DFT results

1. HfTaTi2Ge4Si4 (C222): WC DOS near E<sub>F</sub> (about ±0.4 eV) 0.283 states/eV per atom
2. ordered In<sub>0.5</sub>Al<sub>0.5</sub>As<sub>0.5</sub>Sb<sub>0.5</sub> (Pmm2, #25): DFT-PBEsol calculated HOMO-LUMO energy gap ΔE<sub>HL</sub> 0.179 eV, calculated largest energy gap near the Fermi level 0.276 eV
3. ordered Hf<sub>0.5</sub>Zr<sub>0.25</sub>Ti<sub>0.25</sub>N (C2/m, #12), Va<sub>Ti</sub> (q = 0), 32-atom cell: r2SCAN+D3(BJ) DOS near E<sub>F</sub> (about ±0.4 eV) 0.294 states/eV per atom
4. γ-indium monoselenide: PBE+D3(BJ) calculated direct band gap 0.286 eV; vs measured: smallest direct gap 1.35 eV (rhombohedral)
5. smithsonite (zinc carbonate) (R-3c, #167): DFT-PBE average high-frequency dielectric constant 3.415, directionally averaged long-wavelength refractive index 1.848, birefringence (n<sub>e</sub> − n<sub>o</sub>) -0.255; vs measured: refractive index 1.7, size of the birefringence 0.225 (smithsonite, at 589 nm, uniaxial negative)
6. CGeSi<sub>4</sub> (P3m1, #156), Va<sub>Ge</sub> (q = 0), 24-atom cell: DFT-r2SCAN avg. 1NN radial relaxation around the defect (+ outward, − inward) 0.235 Å, displacement d<sub>max</sub> of the most displaced host atom 0.418 Å
7. ordered TaAs<sub>0.75</sub>P<sub>0.25</sub> (C2, #5), Si<sub>As</sub> (site 2 of 2), 1 in 12: DFT-PBE (remark: doubtful) calculated HOMO-LUMO energy gap ΔE<sub>HL</sub> 0.000 eV
8. Cr<sub>2</sub>MnO<sub>4</sub> (I4<sub>1</sub>/amd, #141): DFT-PBEsol calculated largest energy gap near the Fermi level 0.917 eV, calculated HOMO-LUMO energy gap ΔE<sub>HL</sub> 0.917 eV; vs measured: Cr2MnO4 (Fd-3m): band gap 2.5 eV (single crystal, 10 K, optical conductivity onset from reflectivity)
9. niobium dioxide (I4<sub>1</sub>/a, #88): DFT-PBE lattice constant a 9.714 Å, cell parameter along the c axis 6.042 Å
10. (0001)-oriented ilmenite-type zinc metatitanate surface, 18.8 Å film: DFT-PBE mean NN distance 1.909 Å, film thickness measured between the outermost atomic centers 16.83 Å, shortest interatomic distance 1.865 Å
11. ordered MoS<sub>1.5</sub>Se<sub>0.25</sub>Te<sub>0.25</sub> (P3m1, #156), Va<sub>S</sub> (q = 0) (site 2 of 6), 36-atom cell, from the pure elements: PBE+D3(BJ) E<sub>f</sub> 3.39 eV
12. Ga2TeSe (R3m): HSE06@PBE calculated band gap 0.73 eV; vs measured: GaTe0.5Se0.5 (alloy, monoclinic, C2/m): band gap 1.8 eV (nanostructure, photoluminescence)
13. ordered In<sub>0.5</sub>Al<sub>0.5</sub>P (R3m, #160): DFT-HSE06 calculated band gap 1.94 eV; vs measured: In0.5Al0.5P (alloy, F-43m): smallest direct gap 2.61 eV (film, 6e+17 carriers per cm³, p-type cladding layer in laser structure, photoreflectance)
14. HfN<sub>3</sub>Ti<sub>2</sub> (P-3m1, #164), F<sub>N</sub> (next to 6 Ti), 1 in 12: DFT-PBEsol lattice constant a 3.082 Å, cell parameter along the c axis 7.445 Å, mean dopant-site bond length (CN = 6) 2.309 Å, volumetric strain based on volume per atom 1.706 %
15. (11-20)-oriented CHfNZr surface (P3m1, #156), 4.8 Å film: DFT-PBEsol DOS near E<sub>F</sub> (about ±0.2 eV) 0.592 states/eV per atom
16. γ-N<sub>3</sub>Nb<sub>4</sub> (I4/mmm, #139): DFT-r2SCAN DOS near E<sub>F</sub> (about ±0.4 eV) 0.367 states/eV per atom